Calculated properties

Hf2TaC2N (space group Imm2)
functional: GGA-PBEsol
formation energy: -1.20 eV per atom

ordered HgSn0.5Ge0.5Sb1.5P0.5 (space group P1), under 4 GPa
functional: GGA-PBEsol
calculated band gap: 0.00 eV

tetragonal YNbO4 (space group I41/a), at 1.5 GPa
functional: r²SCAN
change in volume: -1.048 %

KHF2 (space group P63/mmc)
functional: r²SCAN
volume: 17.0 Å³ per atom
expt.: KHF2 (I4/mcm): volume = 13.68 Å³/atom (diffraction)

InSeO3F (space group P-1), constrained to the ScSeO3F lattice
functional: GGA-PBEsol
mean distance to the nearest neighbour: 1.834 Å
mean distance from the In site to its 7 nearest neighbours: 2.180 Å

CrRhF6 (space group P-31c)
functional: r²SCAN
density: 4.920 g/cm³
mean distance to the nearest neighbour: 1.925 Å
lattice constant a: 4.819 Å
lattice constant c: 9.024 Å
mean distance from the Cr site to its 6 nearest neighbours: 1.916 Å

ZnIrF6 (space group R-3)
functional: TM
largest spin moment on one atom: 0.719 μB

Ir5Co (space group Cmmm)
functional: r²SCAN
calculated band gap: 0.00 eV

Cu4BeZnGe2Se6Te2 (space group Pm), (001)-plane biaxial strain: -0.8%
functional: r²SCAN
calculated band gap: 0.00 eV

La3Ni2S6 (space group I4/mmm), (001)-plane biaxial strain: -1.2%
functional: r²SCAN+rVV10+SOC
volume: 21.3 Å³ per atom

Mg5BeNiSe8 (space group Immm)
functional: GGA-PBEsol
calculated band gap: 0.00 eV

Pt2PdCo3 (space group P3m1)
functional: GGA-PBEsol
bulk modulus: 243 GPa

Al5WCo4 (space group P4/mmm)
functional: r²SCAN
volume: 12.0 Å³ per atom

YMn2Co2 (space group I4/mmm), (110)-plane biaxial strain: +1%
functional: GGA-PBEsol
remark: doubtful
net magnetic moment: 0.00 μB per atom

CaIrO3 (space group P6322), at 2 GPa
functional: r²SCAN
lattice constant a: 5.439 Å
lattice constant c: 5.181 Å
density: 7.012 g/cm³
mean distance to the nearest neighbour: 2.085 Å
shortest distance from Ir to its first shell of neighbours: 2.019 Å
longest distance from Ir to its first shell of neighbours: 2.019 Å

NbCoAl (space group P-62m)
functional: GGA-PBEsol
density of states within about 0.2 eV of the Fermi level: 0.666 states/eV per atom

MnFe5Pt2 (space group I4/mmm), constrained to the MnFe5Co2 lattice
functional: WC
net magnetic moment: 1.67 μB per atom

1T-TiSe2
functional: r²SCAN+rVV10
density of states within about 0.2 eV of the Fermi level: 0.229 states/eV per atom
mean Fermi velocity: 3.235 10⁵ m/s

layered perovskite K2SrTa2O7
functional: rev-vdW-DF2
calculated smallest direct gap: 2.719 eV

Sc3VRu4 (space group R-3m)
functional: PET-OMat-S (machine-learned potential)
formation energy: -0.48 eV per atom

Fe2Pt5Zn (space group I4/mmm)
functional: optPBE-vdW
remark: doubtful: it includes the strain energy of another functional's geometry
formation energy: -0.25 eV per atom

CoAu3In3Sn (space group Pmm2), spin polarisation off
functional: GGA-PBEsol
volume: 19.4 Å³ per atom

PdZn2Al (space group P63/mmc)
functional: GGA-PBEsol
formation energy: -0.39 eV per atom

FeN3O3Br (space group P63mc)
functional: HISS
remark: doubtful
mean electron effective mass: 6.76 electron masses